Computed values

compound	symmetry	system	expt.	theory	remark	result
NbAs	Fm-3m	-	NbAs (I41md): volume 17.39 Å³/atom (diffraction)	DFT (LDA)	-	volume 17.4 Å³ per atom
NiAs-type chromium monoantimonide	-	-	-	DFT (LDA)	-	magnetic moment 1.25 μB per atom
Ta4InTe4Se4	F-43m	-	-	DFT-r2SCAN	-	volume 26.4 Å³ per atom
TaW$_2$CN$_2$	Amm2	-	-	MACE-MPA-0 (machine-learned potential)	-	volume 10.3 Å³ per atom
HfNF	F-43m	-	-	DFT-r2SCAN	-	shear modulus (Hill average) 96.33 GPa; Young's modulus (Hill average) 254.3 GPa; elastic constant C11 502.1 GPa; elastic constant C12 102.3 GPa; elastic constant C44 56.25 GPa
Sc$_3$YB$_2$N$_6$	Cm	-	-	r2SCAN+rVV10	-	calculated smallest direct gap 2.608 eV
B2 LiAg	-	+2% uniaxial deformation along [110], cell otherwise fixed	-	PET-OMat-S (machine-learned potential)	-	lowest optical phonon at the zone centre (negative if imaginary) 287.4 cm⁻¹
Ba$_2$BiNbO$_6$	Pmm2	-	Ba2BiNbO6 (double perovskite, R-3): band gap 2.8 eV (film, 300 K, UV-vis-NIR absorption)	HSE06@PBE	-	calculated band gap 2.69 eV
Si$_3$C	P3m1	+2.4% biaxial strain parallel to (0001)	-	DFT-r2SCAN	-	volume 15.7 Å³ per atom
Zr$_2$SSe$_3$	-	sheet, keeping the Mo$_2$SSe$_3$ lattice	-	DFT-PBE	-	work function 5.30 eV
Mg$_2$SnTiO$_6$	P4/mmm	-	-	revTPSS	-	electron effective mass 0.28 electron masses
LaAlTa2O8	C2	-1% biaxial strain in the (100) plane	-	DFT-PBE	-	lattice constant a 6.688 Å; lattice constant b 11.70 Å; lattice constant c 4.928 Å; density 6.827 g/cm³; mean distance to the nearest neighbour 1.932 Å; shortest distance from Ta to its first shell of neighbours 1.924 Å
Ge$_3$Si$_5$	Cm	ε$_{biax}$ = +3% in the (100) plane, all other strains zero	-	DFT-PBEsol	-	energy relative to the unstrained cell 22.96 meV/atom; mean in-plane stress, positive in tension 5.188 GPa
Mg3H4O5	P-3m1	-	-	rev-vdW-DF2	-	formation energy -2.03 eV per atom
Sn4S5Se3	P3m1	-4.5% biaxial strain in the (0001) plane	-	DFT (LDA)	-	energy relative to the unstrained cell 47.71 meV/atom; mean in-plane stress, positive in tension -7.970 GPa
indium metal (In)	P6$_3$/mmc	-	-	DFT-r2SCAN	-	density of states within about 0.2 eV of the Fermi level 0.393 states/eV per atom
Pb$_2$BiNbO$_6$	P4/mmm	-	-	DFT-PBE	-	density 8.644 g/cm³; mean distance to the nearest neighbour 2.250 Å; lattice constant a 4.280 Å; lattice constant c 8.516 Å; mean distance from the Pb site to its 12 nearest neighbours 3.024 Å
HfZrGeSiO$_8$	I-4	-	-	RPBE	-	volume 10.6 Å³ per atom
pyrite-type platinum diarsenide	-	-	formation enthalpy -175.7 kJ/mol (powder, 298 K, torsion effusion decomposition pressures)	rev-vdW-DF2	-	formation energy -0.46 eV per atom
CaSrHf2O6	P4/mmm	-	-	DFT-PBE	-	electron effective mass 0.48 electron masses
Ba2InNbO6	P4/mmm	-	-	SevenNet-l3i5 (machine-learned potential)	-	bulk modulus 128 GPa
Pt$_6$GeSi$_2$	P-6	-1% uniaxial strain parallel to [0001]	-	DFT-r2SCAN	-	lattice constant a 6.559 Å; lattice constant c 3.581 Å; density 16.17 g/cm³; mean distance to the nearest neighbour 2.464 Å; shortest distance from Ge to its first shell of neighbours 2.418 Å; longest distance from Ge to its first shell of neighbours 2.418 Å
HfTi$_3$Si$_4$	P2$_1$/m	ordering with P21/m symmetry, 30% of pairs unlike	-	RPBE	doubtful: it includes the strain energy of another functional's geometry	energy relative to the Pm order 2.817 meV/atom
Ta$_3$MoC$_4$	Pm-3m	-	-	DFT-PBE	-	density of states within about 0.2 eV of the Fermi level 0.414 states/eV per atom; shear modulus (Hill average) 214.7 GPa; Young's modulus (Hill average) 528.3 GPa; elastic constant C11 725.2 GPa; elastic constant C12 127.5 GPa; elastic constant C44 171.6 GPa